Computed values

According to PBE+D3, Mg3ZnSe2S2 [P4/mmm, #123] has a volume of 19 Å³/atom. According to RPBE, a sheet of Hf4PtS8TeSe has an ionization energy of 5.2 eV. At the LDA level, Nb substituting for Ta (6-fold site) in Ta2VN3 [P-6] (under -2.25% of biaxial strain in the (0001) plane, 25% Nb) (remark: doubtful) shows a density of states within about 0.4 eV of the Fermi level of 0.196 states/eV per atom. At the GGA-PBE level, a sodium atom occupying a barium lattice site (Na_Ba) (site 1 of 3) in Ba5SrO6 [C2/m, #12] (on 1 of 10 sublattice sites) (remark: doubtful: the moment doesn't fit the electron count, so bands are partly filled on this k-mesh) shows a net spin moment of the cell of 0.799 μB and a largest spin moment on one atom of 0.132 μB. According to PBE+D3, a neutral aluminum-on-indium antisite defect (Al_In) (site 3 of 3) in AlIn3P2As2 [Pm, #6] (32-atom supercell, referenced to the pure elements) (remark: doubtful: it includes the strain energy of another functional's geometry) has a formation energy of -0.6 eV. According to PBE+D3(BJ), the (111) surface plane of pyrite-type MgTe2 (slab thickness = 8.2 Å) (remark: doubtful: it includes the strain energy of another functional's geometry) has a surface energy of 0.9 J/m2. At the optB88-vdW level, an isolated sheet of HfTeS2 [P2_1/m, #11] (layer count 2) shows a density of states within about 0.2 eV of the Fermi level of 0.124 states/eV per atom. According to GGA-PBE, the (010) surface plane of Na2LaLuS4 [C2/m, #12] (slab thickness = 10.1 Å) has a computed band gap of 2.1 eV. According to GGA-PBEsol, the (100) surface plane of SrRu2As2 [I4/mmm, #139] (slab thickness = 8.3 Å) has a work function of 4.1 eV. According to r²SCAN, a tin atom occupying a germanium lattice site (Sn_Ge) (site 3 of 4) in Ge4Si3C [P3m1, #156] (on 1 of 16 sublattice sites) has a density of states within about 0.4 eV of the Fermi level of 0.103 states/eV per atom. According to LDA, Sb2SeTe2 [R3m, #160] has a hole mass (harmonic mean over directions) of 0.418 m_e. According to GGA-PBEsol, the (010) surface plane of FeB-type YNi [Pnma, #62] (slab thickness = 6.1 Å) has a density of states within about 0.2 eV of the Fermi level of 0.667 states/eV per atom. At the GGA-PBE level, HfNbW2C3 [R3m, #160] shows a volume of 12 Å³/atom. According to GGA-PBE, Ti substituting for In in CuPt-ordered InGaP2 [R3m] (1 in 7) has a net spin moment of the cell of 0.942 μB and a largest spin moment on one atom of 0.561 μB. At the GGA-PBE level, the (110) surface plane of TiRuNiAl [P4mm, #99] (slab thickness = 10.7 Å) shows a computed band gap of 0.0 eV. At the GGA-PBEsol level, rock-salt SnSe [Fm-3m] (remark: doubtful: it includes the strain energy of another functional's geometry) shows a formation energy of -0.4 eV/atom. Measurements on SnSe (Pnma) find a formation enthalpy of -91 kJ/mol (298 K, thermochemical tables). At the r²SCAN level, the (110) surface of rock-salt SrSe [Fm-3m] (8.8 Å film) shows a computed band gap of 2.5 eV. Experiment gives bulk SrSe (NaCl type, Fm-3m) a band gap of 3.81 eV (single crystal, 2 K, indirect, X conduction band to Γ valence band). According to r²SCAN, the (110) surface plane of LiLu2Pt [Fm-3m, #225] (slab thickness = 9.6 Å) has a surface energy of 1.2 J/m2. According to r2SCAN+D3(BJ), a sheet of NbW2S6 [Cm] (1 layer) has a density of states within about 0.2 eV of the Fermi level of 0.304 states/eV per atom. According to revTPSS, Hf2Ni8AsP3 [Amm2, #38] has a density of states within about 0.4 eV of the Fermi level of 0.681 states/eV per atom. According to BLYP, InGa2P2As [Imm2, #44] has a mean electron effective mass of 0.04 m_e. At the LDA level, an isolated sheet of SnCuO2 [P4mm, #99] (layer count 3) (remark: doubtful) shows a work function of 4.9 eV. According to r²SCAN, the (0001) surface plane of AuInSn [R-3m, #166] (slab thickness = 7.6 Å) has a density of states within about 0.2 eV of the Fermi level of 0.505 states/eV per atom. According to TPSS, Ga3Al5Sb3As5 [Cm, #8] has a computed band gap of 0.4 eV.